Calculated properties

compound; space group; system; functional; remark; result; experimental value
CuAu-type NaBi; -; -; PBEsol + SOC; -; "plasma frequency along the a axis 6.6 eV; ħω_p,c 2.5 eV"; -
SrYAuSe3; #11; mobile electrons; HSE06 + SOC; -; "Seebeck coefficient (1e+18 cm⁻³ doping, 600 K) -524 μV/K; Seebeck coefficient (1e+19 cm⁻³ doping, 600 K) -328 μV/K; Seebeck coefficient (1e+20 cm⁻³ doping, 600 K) -140 μV/K"; -
BaTi2O5; #12; -; DFT (r2SCAN); -; calculated band gap 2.3 eV; BaTi2O5 (C2): band gap 3.4 eV (single crystal, optical absorption edge)
fcc Pd; -; -; DFT (r2SCAN); -; "average linear TEC at T = 1000 K 12.4 ppm/°C; average linear TEC at T = 1300 K 12.4 ppm/°C"; -
KScTeSe; #160; T = 600 K; r2SCAN+rVV10; -; "cubic anharmonicity of the forces at classical thermal amplitudes as a percentage of the harmonic term 29; 100 × τ_4ph⁻¹/τ_total⁻¹ for heat-carrying modes 14; coherences' conductivity κ_C as a percentage of total lattice thermal conductivity 9"; -
Y3BiO6; #148; hole transport; HSE06 + SOC; -; "Seebeck coefficient (1e+18 cm⁻³ doping, 900 K) 744 μV/K; Seebeck coefficient (1e+19 cm⁻³ doping, 900 K) 545 μV/K; Seebeck coefficient (1e+20 cm⁻³ doping, 900 K) 346 μV/K; Seebeck coefficient (1e+21 cm⁻³ doping, 900 K) 138 μV/K"; -
Ru2As3P; Pm; electrons; r2SCAN + SOC; The undoped crystal's own electrons and holes change the coefficient by 10 μV/K or more up to 10¹⁹ per cm³ at 600 K and up to 10²⁰ at 900 K, and the second set's often at heavier doping and lower temperature too. Those values, of which some even have their sign reversed, hang on the gap, and on giving electrons and holes the same relaxation time. r2SCAN usually makes a gap too narrow. HSE06 gives these bands a gap of 0.84 eV; "highest power factor normalised by the relaxation time at 300 K 9.2 ×10¹⁰ W/(m K² s); highest power factor normalised by the relaxation time at 600 K 28 ×10¹⁰ W/(m K² s); highest power factor normalised by the relaxation time at 900 K 61 ×10¹⁰ W/(m K² s)"; -
delta′-NbN; P63/mmc; holes; HSE06 + SOC; -; "Seebeck coefficient (1e+18 cm⁻³ doping, 900 K) 20 μV/K; Seebeck coefficient (1e+19 cm⁻³ doping, 900 K) 20 μV/K; Seebeck coefficient (1e+20 cm⁻³ doping, 900 K) 21 μV/K; Seebeck coefficient (1e+21 cm⁻³ doping, 900 K) 23 μV/K"; -